Calculated properties

compound	space group	system	expt.	functional	remark	result
MoRu3Ni2	Amm2, #38	-	-	r²SCAN+rVV10	-	density of states within about 0.2 eV of the Fermi level 0.991 states/eV per atom
CaSnF6	Fm-3m, #225	-	-	PBEsol	-	calculated smallest direct gap 5.563 eV
Fe6GaSi	P-6m2, #187	-	-	N12	-	net moment 1.50 μB per atom
Sn5Se6	R-3m, #166	biaxially strained by +2% in the (0001) plane	-	LDA	-	density of states within about 0.4 eV of the Fermi level 0.467 states/eV per atom
Ge2H12B2N2	P21/c, #14	-	-	r²SCAN+rVV10	-	lattice constant a 4.463 Å; lattice constant b 7.600 Å; lattice constant c 10.84 Å; density 2.030 g/cm³; mean distance to the nearest neighbour 1.256 Å; β of the conventional cell 113.0 °
Sr2PtCoSi2	P-4m2	+1.6% biaxial strain in the (001) plane	-	PBEsol	-	density of states within about 0.2 eV of the Fermi level 0.636 states/eV per atom; mean in-plane stress, positive in tension 1.317 GPa
KTlO	C2/m, #12	+0.8% strain applied along the [100] axis	unstrained KTlO (C2/m): volume 23.41 Å³/atom (diffraction)	r2SCAN	-	volume 23.6 Å³ per atom
InAl3N2Sb2	Cmm2, #35	-	-	r2SCAN	-	density of states within about 0.2 eV of the Fermi level 0.254 states/eV per atom
WMn2AlB4	Pmmm	-	-	PBEsol+DMFT	-	largest lasting moment of a d shell in the paramagnet 1.013 μB; largest instantaneous moment of a d shell 2.099 μB; mass enhancement of the quasiparticles 2.526
UPd5Al2	I4/mmm, #139	-	-	PBEsol	-	volume 15.6 Å³ per atom
Hf2TaC2N	Imm2, #44	-	-	PET-MAD-S 1.6 (machine-learned potential)	-	shear modulus (Hill average) 152.6 GPa; Young's modulus (Hill average) 370.1 GPa; Poisson's ratio (Hill average) 0.213; longitudinal speed of sound in a polycrystal 5.558 km/s; transverse speed of sound in a polycrystal 3.356 km/s; elastic Debye temperature 485.6 K
C18H16S2	P21/c, #14	-	volume 10.58 Å³/atom (300 K, diffraction)	rVV10	-	volume 9.7 Å³ per atom
α-cristobalite SiO2	P41212, #92	-	SiO2 (amorphous): electron mass 0.5 m_e (film, tunnelling effective mass, thermally grown thin oxide, Fowler-Nordheim tunnelling)	r2SCAN	-	mean electron mass 0.53 electron masses
B2 RuAl	Pm-3m, #221	-	band gap 0 eV (metallic, no gap)	MS2	-	calculated band gap 0.00 eV
VSn3S7Se	P3m1, #156	biaxially strained by -3% in the (0001) plane	-	MVS	-	net moment 0.09 μB per atom
SrHfO3	I4/mcm, #140	at the lattice parameters of SrTiO3	unstrained SrHfO3 (cubic perovskite, Pm-3m): band gap 6.1 eV	optB88-vdW	-	calculated band gap 4.50 eV
Zr2GaB	R-3m	-0.5% biaxial strain in the (11-20) plane	-	MS0	-	density of states within about 0.2 eV of the Fermi level 0.432 states/eV per atom; mean Fermi velocity 5.041 10⁵ m/s
TaW7	P4/mmm	-	-	r2SCAN	-	density of states within about 0.2 eV of the Fermi level 0.326 states/eV per atom
Cu2ZnSiS3Te	Cc, #9	-	-	r2SCAN	doubtful: it includes the strain energy of another functional's geometry	energy of formation -0.50 eV per atom
AlSe	P63mc	-	-	RS-DDH	-	calculated band gap 2.09 eV
Sc4Bi3Se	Cmmm	P2/m order	-	SevenNet-0 (machine-learned potential)	-	volume 25.6 Å³ per atom
In4Se3	R-3m, #166	-	-	PBEsol	-	energy of formation -0.38 eV per atom
WCo3	P-6m2, #187	-	-	r2SCAN	-	net moment 1.22 μB per atom
C5H10N2NiO8	P-1, #2	P = 4 GPa	-	DD-RSH-CAM	-	net moment 0.08 μB per atom